Computed values

With PBEsol, we obtain for triclinic Ag₂HgSiSeTe₃ (space group No. 1) a length of lattice vector a of 7.062 Å, a lattice constant b of 7.228 Å, a unit-cell edge length c of 9.251 Å, a volumetric mass density of 6.491 g cm⁻³ and a mean distance to the closest neighbouring atom of 2.536 Å.

Calculations on tetragonal FeCoAl₂ (space group No. 123) (P4/mmm-ordered, unlike-pair fraction 33%) with PBEsol yield a length of lattice vector a of 2.831 Å, a unit-cell edge length c of 5.676 Å, a volumetric mass density of 6.161 g cm⁻³ and a mean distance to the closest neighbouring atom of 2.452 Å.

With PBEsol, we obtain for rhombohedral Fe₅CoNi (space group No. 160) (remark: doubtful) a length of lattice vector a of 2.424 Å, a unit-cell edge length c of 41.87 Å, a volumetric mass density of 9.277 g cm⁻³, a mean distance to the closest neighbouring atom of 2.420 Å, a shortest bond length from Co to its first coordination sphere of 2.424 Å and a maximum first-shell bond length around cobalt of 2.468 Å.

With r2SCAN, we obtain for monoclinic In₂SnGeTe₄ (space group No. 10) a length of lattice vector a of 7.559 Å, a lattice constant b of 4.398 Å, a unit-cell edge length c of 7.597 Å, a volumetric mass density of 6.479 g cm⁻³, a mean distance to the closest neighbouring atom of 3.058 Å and a conventional unit-cell parameter β of 109.0 deg.

Calculations on Ruddlesden–Popper Ba₃Hf₂S₇ (space group No. 139) with HSE06 yield a length of lattice vector a of 4.958 Å, a unit-cell edge length c of 25.54 Å, a volumetric mass density of 5.255 g cm⁻³, a mean distance to the closest neighbouring atom of 2.675 Å, a shortest bond length from Ba to its first coordination sphere of 3.106 Å and a maximum first-shell bond length around barium of 3.529 Å.

With r2SCAN+D3(BJ), we obtain for monoclinic C₁₂F₈N₄S₂ (space group No. 12) (at 4.5 GPa) (remark: doubtful: the cell may not be fully relaxed) a length of lattice vector a of 9.796 Å, a lattice constant b of 5.529 Å, a unit-cell edge length c of 10.08 Å, a volumetric mass density of 2.534 g cm⁻³, a mean distance to the closest neighbouring atom of 1.356 Å and a shortest bond length from F to its first coordination sphere of 1.296 Å.

Calculations on L10 NbIr with r2SCAN yield a length of lattice vector a of 2.860 Å, a unit-cell edge length c of 3.876 Å, a volumetric mass density of 14.93 g cm⁻³, a mean distance to the closest neighbouring atom of 2.801 Å, a shortest bond length from Nb to its first coordination sphere of 2.801 Å and a maximum first-shell bond length around niobium of 2.860 Å. As measured, NbIr (P4/mmm) has a = 2.85, c = 3.861 Å (diffraction) and a density of 15.2 g/cm³ (L1_0).

Calculations on monoclinic Ga₂Al₂N₃P (space group No. 8) (uniaxial strain ε = +1% along [001]) with r2SCAN yield a length of lattice vector a of 12.31 Å, a lattice constant b of 3.310 Å, a unit-cell edge length c of 5.795 Å, a volumetric mass density of 4.234 g cm⁻³, a mean distance to the closest neighbouring atom of 1.982 Å and a shortest bond length from N to its first coordination sphere of 1.918 Å.

Calculations on orthorhombic HfSi₃C₄ (space group No. 38) (Amm2 ordered phase) with HSE06 yield a length of lattice vector a of 3.183 Å, a lattice constant b of 6.454 Å, a unit-cell edge length c of 9.072 Å, a volumetric mass density of 5.538 g cm⁻³ and a mean distance to the closest neighbouring atom of 1.916 Å.

Calculations on tetragonal Ge₇Si (space group No. 115) (-2.4% (001) biaxial strain) with r2SCAN yield a length of lattice vector a of 3.898 Å, a unit-cell edge length c of 11.44 Å, a volumetric mass density of 5.126 g cm⁻³, a mean distance to the closest neighbouring atom of 2.412 Å, a shortest bond length from Si to its first coordination sphere of 2.390 Å and a maximum first-shell bond length around silicon of 2.390 Å.

Calculations on orthorhombic lead(II) sulfide (space group No. 38) (+0.5% (001) biaxial strain) with HSE06 yield a length of lattice vector a of 4.138 Å, a lattice constant b of 11.23 Å, a unit-cell edge length c of 8.558 Å, a volumetric mass density of 5.995 g cm⁻³, a mean distance to the closest neighbouring atom of 2.737 Å and a shortest bond length from Pb to its first coordination sphere of 2.731 Å. In the lab, unstrained PbS (galena, Fm-3m) shows a density of 7.58 g/cm³ (298 K, approximate).

With r2SCAN, we obtain for tetragonal Sr₂Zn₃Al₅ (space group No. 115) (+3% (110) biaxial strain) a length of lattice vector a of 4.365 Å, a unit-cell edge length c of 11.49 Å, a volumetric mass density of 3.845 g cm⁻³, a mean distance to the closest neighbouring atom of 2.785 Å, a shortest bond length from Al to its first coordination sphere of 2.631 Å and a maximum first-shell bond length around aluminum of 2.717 Å.

Calculations on monoclinic Ni₂GeSi (space group No. 11) (-2% (001) biaxial strain) with r2SCAN yield a length of lattice vector a of 5.128 Å, a lattice constant b of 3.299 Å, a unit-cell edge length c of 5.843 Å, a volumetric mass density of 7.328 g cm⁻³, a mean distance to the closest neighbouring atom of 2.280 Å and a shortest bond length from Si to its first coordination sphere of 2.250 Å.

With r2SCAN+D3(BJ), we obtain for 3R-tantalum carbosulfide (+1% (0001) biaxial strain) a length of lattice vector a of 3.306 Å, a unit-cell edge length c of 25.38 Å, a volumetric mass density of 9.081 g cm⁻³, a mean distance to the closest neighbouring atom of 2.337 Å, a shortest bond length from C to its first coordination sphere of 2.240 Å and a maximum first-shell bond length around carbon of 2.240 Å. In the lab, unstrained Ta2CS2 (tetradymite type, R-3m) shows a = 3.276, c = 25.62 Å (high-temperature phase).

Calculations on AgSb2F12 (space group P-1) (-0.8% biaxial strain in the (001) plane) with r2SCAN+D3(BJ) yield a length of lattice vector a of 5.035 Å, a lattice constant b of 5.381 Å, a unit-cell edge length c of 8.645 Å, a volumetric mass density of 4.607 g cm⁻³, a mean distance to the closest neighbouring atom of 1.912 Å and a shortest bond length from Ag to its first coordination sphere of 2.115 Å. Experiment gives AgSb2F12 (P-1) a = 5.224, b = 5.467, c = 8.779 Å (single crystal, single-crystal X-ray diffraction, on the paper's own axes).

With r2SCAN, we obtain for rhombohedral In₄SeS (space group No. 166) (at 4 GPa) a length of lattice vector a of 3.868 Å, a unit-cell edge length c of 67.05 Å, a volumetric mass density of 6.542 g cm⁻³, a mean distance to the closest neighbouring atom of 2.807 Å, a shortest bond length from In to its first coordination sphere of 2.719 Å and a maximum first-shell bond length around indium of 3.119 Å.

Calculations on Zr2SnS6 (space group P-3m1) with r2SCAN+rVV10 yield a length of lattice vector a of 3.670 Å, a unit-cell edge length c of 17.64 Å, a volumetric mass density of 3.983 g cm⁻³ and a mean distance to the closest neighbouring atom of 2.568 Å.

With HSE06, we obtain for Ba2PbWO6 (space group C2/m) a length of lattice vector a of 10.45 Å, a lattice constant b of 6.047 Å, a unit-cell edge length c of 6.191 Å, a volumetric mass density of 7.847 g cm⁻³, a mean distance to the closest neighbouring atom of 2.130 Å and a conventional unit-cell parameter β of 124.5 deg.

Calculations on cubic Ba₂CoPO₆ (space group No. 225) (ferromagnetically ordered) with PBEsol yield a length of lattice vector a of 7.715 Å, a volumetric mass density of 6.662 g cm⁻³ and a mean distance to the closest neighbouring atom of 1.985 Å.

With r2SCAN, we obtain for rhombohedral Cd₅S₄Se (space group No. 160) (+1% (0001) biaxial strain) a length of lattice vector a of 4.236 Å, a unit-cell edge length c of 50.96 Å, a volumetric mass density of 4.839 g cm⁻³, a mean distance to the closest neighbouring atom of 2.562 Å, a shortest bond length from S to its first coordination sphere of 2.548 Å and a maximum first-shell bond length around sulfur of 2.570 Å.

Calculations on tetragonal Pd₃Mg (space group No. 139) with r2SCAN yield a length of lattice vector a of 3.965 Å, a unit-cell edge length c of 7.766 Å, a volumetric mass density of 9.344 g cm⁻³ and a mean distance to the closest neighbouring atom of 2.775 Å.

Calculations on BaMnCO3F2 (space group P63/m) (no spin) with r2SCAN yield a length of lattice vector a of 4.796 Å, a volumetric mass density of 4.891 g cm⁻³ and a mean distance to the closest neighbouring atom of 1.740 Å. Experimentally, BaMnCO3F2 (P63/m) has a = 4.912, c = 9.919 Å (diffraction).

Calculations on tetragonal La₂MnIr₄As₃ (space group No. 115) with PBEsol (remark: not the ground state) yield a length of lattice vector a of 4.189 Å, a unit-cell edge length c of 10.20 Å, a volumetric mass density of 12.30 g cm⁻³ and a mean distance to the closest neighbouring atom of 2.604 Å.

With HSE06, we obtain for orthorhombic Ag₂HgSiS₄ (space group No. 31) (-3% (001) biaxial strain) a length of lattice vector a of 7.469 Å, a lattice constant b of 6.861 Å, a unit-cell edge length c of 6.797 Å, a volumetric mass density of 5.460 g cm⁻³, a mean distance to the closest neighbouring atom of 2.267 Å and a shortest bond length from Si to its first coordination sphere of 2.115 Å.

Calculations on trigonal TiNi₂Si₆ (space group No. 164) with r2SCAN yield a length of lattice vector a of 3.696 Å, a unit-cell edge length c of 10.70 Å, a volumetric mass density of 4.379 g cm⁻³, a mean distance to the closest neighbouring atom of 2.340 Å, a shortest bond length from Ti to its first coordination sphere of 2.598 Å and a maximum first-shell bond length around titanium of 2.737 Å.

Calculations on Sc5Co4Pd (space group P4/mmm) (-2% biaxial strain in the (001) plane) with r2SCAN yield a length of lattice vector a of 3.031 Å, a unit-cell edge length c of 16.50 Å, a volumetric mass density of 6.213 g cm⁻³, a mean distance to the closest neighbouring atom of 2.681 Å, a shortest bond length from Pd to its first coordination sphere of 2.857 Å and a maximum first-shell bond length around palladium of 3.459 Å.

Calculations on Chevrel-phase Mo₃Se₄ with r2SCAN yield a length of lattice vector a of 9.726 Å, a unit-cell edge length c of 11.36 Å, a volumetric mass density of 6.466 g cm⁻³ and a mean distance to the closest neighbouring atom of 2.547 Å. Experiment gives it a = 9.545, c = 11.21 Å (diffraction) and a density of 6.8 g/cm³ (X-ray density from lattice parameters).

Calculations on cubic copper aluminate (space group No. 227) (uniaxial strain ε = -1% along [111]) with PBEsol yield a length of lattice vector a of 8.075 Å, a volumetric mass density of 4.581 g cm⁻³, a mean distance to the closest neighbouring atom of 1.914 Å, a shortest bond length from O to its first coordination sphere of 1.907 Å, a maximum first-shell bond length around oxygen of 1.948 Å and a mean transverse strain ε_trans of 0.327 %. Experiment gives unstrained CuAl2O4 (Fd-3m) a = 8.083 Å (X-ray diffraction). Experiment gives unstrained CuAl2O4 (spinel, Fd-3m) a density of 4.625 g/cm³ (X-ray density).

With PBE+U, we obtain for tetragonal SrCuV₂F₁₁ (space group No. 87) a length of lattice vector a of 7.975 Å and a unit-cell edge length c of 10.97 Å.

With r2SCAN, we obtain for Cr3Si-type Nb₃Si a length of lattice vector a of 5.095 Å, a volumetric mass density of 7.703 g cm⁻³, a mean distance to the closest neighbouring atom of 2.623 Å, a shortest bond length from Nb to its first coordination sphere of 2.548 Å and a maximum first-shell bond length around niobium of 3.120 Å. Experiment gives it a = 5.091 Å (A15). Experiment gives Nb3Si (Ti3P type, P42/n) a density of 7.53 g/cm³.

Calculations on trigonal Pt₄S₆SeTe (space group No. 156) with r2SCAN+rVV10 yield a length of lattice vector a of 3.634 Å, a unit-cell edge length c of 20.73 Å, a volumetric mass density of 8.263 g cm⁻³ and a mean distance to the closest neighbouring atom of 2.439 Å.

Calculations on monoclinic C₃H₉ClSi (space group No. 11) (at 0.5 GPa) with HSE06+D3 yield a length of lattice vector a of 6.139 Å, a lattice constant b of 7.488 Å, a unit-cell edge length c of 6.439 Å, a volumetric mass density of 1.219 g cm⁻³, a mean distance to the closest neighbouring atom of 1.217 Å and a shortest bond length from Cl to its first coordination sphere of 2.099 Å. Experiment gives C3H9ClSi (P21/m) a = 6.292, b = 7.735, c = 6.745 Å (single crystal, 157 K, single-crystal X-ray diffraction, on the paper's own axes).